Calculated properties

CoNi2Ru3(010) surface (space group Cm), 3.9 Å slab / BEEF-vdW / density of states N(E) averaged over approximately EF ± 0.2 eV: 1.344 states/eV per atom / spin polarization near the Fermi level: -8.72 % / maximum spin magnetic moment on a single atom: 1.805 Bohr magnetons
Nb5W2(100) surface (space group I4/mmm), 4.8 Å slab / hybrid DFT (HSE06) (remark: doubtful: it includes the strain energy of another functional's geometry) / surface energy: 2.92 J m-2
Bi2O2S (bismuth oxysulfide) (space group Pnnm) / hybrid DFT (HSE06) / lattice constant a: 3.914 angstrom / unit cell dimension b: 11.93 angstrom / unit-cell parameter c: 3.834 angstrom / mass density: 8.947 g/cm³ / ⟨dNN⟩: 2.351 angstrom / closest atom–atom distance: 2.193 angstrom [measured: a = 3.874 Å (X-ray diffraction, on the paper's own axes)]
Co3GaAl3 (space group R-3m) / DFT (r2SCAN) / cell volume per atom: 12.8 Å^3/atom
RhSc2Zn (space group P4/mmm) / rMS-RPBEl (remark: doubtful: it includes the strain energy of another functional's geometry) / ΔEf: -0.69 eV/atom
CaGeSr2Te4 (space group P2/m) / hybrid DFT (HSE06) / lattice constant a: 7.915 angstrom / unit cell dimension b: 4.552 angstrom / unit-cell parameter c: 7.903 angstrom / mass density: 4.936 g/cm³ / ⟨dNN⟩: 3.163 angstrom / average bond length from Ge to its 6 closest atoms: 3.099 angstrom
AlCd2In3O8 (space group R-3m), Ge at the In position, 1 out of 6 / DFT (r2SCAN) / lattice constant a: 6.376 angstrom / unit-cell parameter c: 15.08 angstrom / average nearest-neighbor distance at the 6-coordinate dopant site: 1.943 angstrom / atomic volume change ΔΩ/Ω0: -1.892 %
Ti2NbZn (space group I4/mmm), (100) surface, 7.9 Å film / LDA (VWN) (remark: doubtful: it includes the strain energy of another functional's geometry) / surface energy: 2.17 J m-2